Calculated properties

With MACE-MPA-0 (machine-learned potential), we obtain for UIrSb (F4̄3m, No. 216) a bulk modulus B0 of 142 GPa. With GGA-PBEsol, we obtain for CrNi₃ (Pmmm, No. 47) (biaxial ε∥ = +1%, (001) plane) an average volume per atom of 11 Å³ per atom. With r²SCAN, we obtain for ordered TaRhAs₀.₇₅P₀.₂₅ (Pm, No. 6) an average DOS within approximately ±0.4 eV of the Fermi level of 0.523 states/eV per atom. With optB88-vdW, we obtain for Nb6Zn7 (R-3m) (remark: doubtful: it includes the strain energy of another functional's geometry) a ΔHf of -0.1 eV atom⁻¹. Calculations on Ag2Cu5 (R-3m) with GGA-PBEsol (remark: without LO-TO splitting) yield a highest-frequency Γ mode without LO–TO splitting of 256 cm^-1. With DFT-LDA, we obtain for Bi₂RuNiO₆ (P4/mmm, No. 123) an average DOS within approximately ±0.2 eV of the Fermi level of 0.704 states/eV per atom, a DOS spin polarization near EF of -14.98 % and a maximum local spin moment of 0.846 μ_B. With DFT-LDA, we obtain for Sn2HgS3 (I4/mmm) a ΔHf of -0.4 eV atom⁻¹. Calculations on TaNi (Pnma, No. 62) with HSE yield an average volume per atom of 14 Å³ per atom. Calculations on Pt₂NiSn (P4/mmm, No. 123) with r²SCAN yield a lowest zone-centre optic mode frequency (negative when imaginary) of 74.73 cm^-1. With r²SCAN+D3(BJ), we obtain for LiCoCl₃ (Cmc2₁, No. 36) (spin-paired calculation) a calculated band gap of 0.0 eV. With rev-vdW-DF2, we obtain for SrPbBi₄O₈ (Cm, No. 8) (fixed BaSrBi₄O₈ cell) a calculated band gap of 1.9 eV. With DD-RSH-CAM, we obtain for Li₂CaMgCl₆ (R3, No. 146) a calculated direct band gap of 8.855 eV. With r²SCAN, we obtain for TlAlPAs (Pmm2, No. 25) a calculated direct band gap of 0.381 eV. With PET-OMAD-S (machine-learned potential), we obtain for Sc4CSeS2 (F222) a ΔE vs. I4/mmm order of 18.55 meV/atom. With r²SCAN, we obtain for Cr₃B₄ (Immm, No. 71) (under uniaxial strain of -1.6% in the [001] direction) a cell parameter a of 2.913 Å, a unit cell dimension b of 2.937 Å, a c-axis length of 12.77 Å, a ρ_calc of 6.055 g/cc, an average nearest-neighbour interatomic distance of 1.907 Å and a min. Cr–1NN distance of 2.109 Å. As measured, Cr3B4 (Immm) has a = 2.949, b = 2.992 Å (powder, X-ray diffraction, on the paper's own axes). As measured, unstrained Cr3B4 (orthorhombic, D7b type, Immm) has a density of 5.8 g/cm³ (calculated from lattice constants). With GGA-PBEsol, we obtain for Ir₆Cu₃AlIn₂ (C2/m, No. 12) a lowest zone-centre optic mode frequency (negative when imaginary) of 40.79 cm^-1. With DFT-LDA, we obtain for Xe (Fmmm, No. 69) an E − E_hcp of 27.42 meV/atom. Calculations on Co₄PtNi (P6̄m2, No. 187) with MACE-MPA-0 (machine-learned potential) yield a bulk modulus B0 of 203 GPa. With r²SCAN, we obtain for V₇Cr₆ (R3̄m, No. 166) (biaxial ε∥ = +4.5%, (0001) plane) (remark: doubtful: the average over energy may be far from the value at the Fermi level itself, and can even change the other way) an average DOS within approximately ±0.4 eV of the Fermi level of 0.956 states/eV per atom. With r²SCAN+D3(BJ), we obtain for V₃Se₂Te₄ (P3m1, No. 156) (ferromagnetic configuration) an average volume per atom of 25 Å³ per atom. With LMBJ, we obtain for AgHgSI (Pmma, No. 51) (biaxial ε∥ = +0.8%, (001) plane) an average electron effective mass of 0.37 m₀. With PET-OMat-S (machine-learned potential), we obtain for Sc2Hf5ZrN8 (I4/mmm) (at 4 GPa) an average volume per atom of 11 Å³ per atom. Calculations on MoCoGaC (P63mc) with GGA-PBEsol yield an average volume per atom of 12 Å³ per atom. Calculations on Co2TaAl (P4/mmm) (on the lattice of Ti2TaAl) with GGA-PBEsol yield an elastic stiffness coefficient c12 of 49.83 GPa, an elastic stiffness coefficient c13 of 7.94 GPa, an elastic stiffness coefficient c33 of 106.8 GPa, an elastic stiffness coefficient c44 of 34.25 GPa, a maximum local spin moment of 0.991 μ_B and a Poisson's ratio (Voigt–Reuss–Hill average) of 0.184. In experiments on unstrained Co2TaAl (Fm-3m), the ordered moment is 0.75 μB (for Co). Calculations on Co₃PtCu (R3m, No. 160) (under an applied pressure of 2.5 GPa) with PBEsol+DMFT yield a maximum long-time d-shell magnetic moment in the paramagnetic phase of 1.307 μ_B, a largest instantaneous d-shell magnetic moment of 1.784 μ_B and a quasiparticle mass enhancement factor m*/mb of 3.047. With DD-RSH-CAM, we obtain for ordered In₀.₅Al₀.₅As (P3m1, No. 156) (biaxially strained by -3% in the (112̄0) plane, cell otherwise fixed) a calculated band gap of 1.7 eV. Calculations on antifluorite Mg₂Ge with vdW-DF-cx yield a Poisson's ratio (Voigt–Reuss–Hill average) of 0.170, a polycrystalline P-wave velocity of 6.070 km s⁻¹, a polycrystalline transverse sound velocity of 3.829 km s⁻¹ and a θD from the mean sound velocity of 446.7 K. In the lab, it shows a Debye temperature of 492 K (single crystal, from elastic constants). With r²SCAN, we obtain for In2TeO6 (Cmce) a median energy of optical transitions of 7.984 eV. With r²SCAN, we obtain for AgInSe₂ (R3̄m, No. 166) (fixed AgBiSe₂ cell) an average nearest-neighbour interatomic distance of 2.893 Å and an average nearest-neighbor distance at the 6-coordinate In site of 2.866 Å. With GGA-PBEsol, we obtain for RuIn3 (P42/mnm) (-0.75% biaxial strain in the (110) plane) an energy relative to the unstrained structure of 1.599 meV/atom and a ⟨σ∥⟩ (tension positive) of -1.378 GPa. With DFT-LDA, we obtain for KFe₂S₂ (I4/mmm, No. 139) an average DOS within approximately ±0.2 eV of the Fermi level of 0.362 states/eV per atom. Calculations on CrGeO₃ (Pmma, No. 51) (spin-paired calculation) with rVV10 yield an average DOS within approximately ±0.2 eV of the Fermi level of 0.539 states/eV per atom and an E − E(FM start) of 63.50 meV per Cr atom.